DFT results

When unstrained MnGa2Se4 (I-4) is measured, the ordered moment is 4.8 μB (for Mn, neutron powder diffraction at 4.2 and 3 K). DFT-r2SCAN predicts that defect chalcopyrite MnGa2Se4 (+1% uniaxial strain along [001]) has a largest spin moment on one atom of 4.382 μB, a median energy of the optical transitions of 5.410 eV, an energy relative to the unstrained cell of 0.264 meV/atom and a uniaxial stress, positive in tension of 0.330 GPa. DFT-r2SCAN predicts that Cs2UO4 (space group I4/mmm, no. 139) (remark: without LO-TO splitting) has a highest zone-center phonon frequency of 668 cm-1. DFT (LDA) predicts that CdSn2Se3 (space group Immm, no. 71) (remark: doubtful: it includes the strain energy of another functional's geometry) has a formation energy of -0.4 eV/atom. In experiments on C24H12B2N4S4 (P-1), a = 7.862, b = 8.386, c = 9.745 Å (173 K, X-ray diffraction, on the paper's own axes). r2SCAN+D3(BJ) gives C24H12B2N4S4 (space group P-1) a lattice constant a of 7.810 Å, a lattice constant b of 8.370 Å, a lattice constant c of 9.544 Å, a density of 1.503 g/cm³, a mean distance to the nearest neighbour of 1.232 Å and a shortest distance from C to its first shell of neighbours of 1.081 Å.